Calculated properties

* Fe6 Pd1 Sn4 (space group R$\bar{3}$m): GGA-PBEsol E$_{form}$ 0.02 eV/atom
* Cs1 H6 K1 O6 Pb1 (space group R3): GGA-PBE cell volume per atom 12.7 Å^3/atom
* Na1 O6 Sr1 V2 (space group P4/mmm): PBE+U a 5.418 Å, unit-cell parameter c 3.851 Å
* Bi1 Ge1 Sb1 Te4, freestanding sheet, biaxial strain ε$_{∥}$ = +1%: GGA-PBEsol E$_{strain}$ 1.398 meV atom⁻¹, mean in-plane stress (σ$_{xx}$ + σ$_{yy}$)/2 (negative in compression) 1.058 N/m
* PaIr3 (space group Pm-3m), -2.4% biaxial strain in the (001) plane: r²SCAN calculated E$_{gap}$ 0.00 eV
* Ag1 Th2 (space group I4/mcm): PET-OMat-S (machine-learned potential) (remark: without LO-TO splitting) highest Γ-point phonon frequency 151 cm^-1
* Mo4 S6 Se1 Te1 (space group P3m1): PBE+D3(BJ) a 3.205 Å, unit-cell parameter c 24.69 Å, theoretical density 5.919 g/cm³, mean nearest-neighbor separation 2.440 Å
* ScPb2SbO6 (space group P4/mmm), -3% uniaxial strain along [110]: GGA-PBEsol (remark: doubtful) E$_{strain}$ 10.49 meV atom⁻¹
* In2ClBr (space group Amm2): GGA-PBEsol cell volume per atom 29.0 Å^3/atom
* Al2 Ga3 In1 N6 (space group Cm): HSE06@PBE calculated E$_{gap}$ 3.25 eV
* Mo2 P4 Ta1 W1 (space group Pmm2), -0.8% equibiaxial strain in (001): GGA-PBE cell volume per atom 14.8 Å^3/atom
* Al1 In5 N6 (space group Cm), external pressure of 7.5 GPa: GFN1-xTB (tight binding) cell volume per atom 15.2 Å^3/atom
* Ta2O5 (space group Pmmn), +2.4% biaxial strain in the (001) plane: GGA-PBEsol calculated minimum direct band gap 2.679 eV; vs measured: unstrained Ta2O5 (Amm2): band gap = 4.0 eV (powder, diffuse reflectance)
* As1 Bi1 Fe2 K1 (space group I4mm), +2.25% (100) biaxial strain, out-of-plane dimension fixed: GGA-PBEsol DOS within ~0.2 eV of E$_{F}$ 0.538 states/eV per atom, spin polarisation near the Fermi level 20.46 %, highest spin magnetic moment among all atomic sites 1.891 Bohr magnetons, E$_{strain}$ 4.683 meV atom⁻¹, direction-averaged in-plane stress σ$_{ip}$ (positive for tension) 1.586 GPa
* Br1 Mn2 P1 (space group P3m1): DFT-LDA average band velocity magnitude at E$_{F}$ 1.733 10⁵ m/s, highest spin magnetic moment among all atomic sites 3.583 Bohr magnetons
* HfNi12Al3 (space group P4/mmm): GGA-PBE cell volume per atom 11.6 Å^3/atom
* Hf1 N8 Si5 (space group R$\bar{3}$m): GGA-PBE bulk elastic modulus 249 GPa
* Ga3 N8 V3 (space group Pm): PET-OMat-S (machine-learned potential) bulk elastic modulus 130 GPa
* Ag2 C1 Mg2 O1 (space group R3m), +1.6% equibiaxial strain in (0001): GGA-PBEsol a 3.263 Å, unit-cell parameter c 29.51 Å, theoretical density 5.352 g/cm³, mean nearest-neighbor separation 2.223 Å, shortest Mg–neighbor distance in the first coordination shell 1.920 Å, maximum distance from Mg to its first-shell neighbors 2.261 Å
* Ag1 Co2 Ni1 (space group R3m): GGA-PBE net spin moment 0.99 μ_B/atom
* ScLaAl2O6 (space group P-3m1): GGA-PBE static relative permittivity 22.8
* Al8 Co4 Hf1 (space group I4/mmm): GGA-PBE DOS within ~0.4 eV of E$_{F}$ 0.649 states/eV per atom
* AgCuAu2Sn2 (space group Cmcm), +1.2% biaxial strain in the (001) plane: r²SCAN DOS within ~0.4 eV of E$_{F}$ 0.314 states/eV per atom, direction-averaged in-plane stress σ$_{ip}$ (positive for tension) 1.400 GPa
* S3 Se1 Te1 Zn5 (space group Imm2): DFT-LDA calculated minimum direct band gap 1.083 eV